DFT results

When MgZnO2 (I41/amd) is calculated with HSE, the computed electronic band gap is 3.76 eV. As measured, MgZnO2 (alloy, P63mc) has a band gap of 4.5 eV (film).

We ran GW (G0W0@r²SCAN) on alpha-Ga2O3 (start: r²SCAN) and found that its computed electronic band gap is 4.87 eV. In the lab, Ga2O3 (R-3c) shows a band gap of 5.1 eV (α, corundum).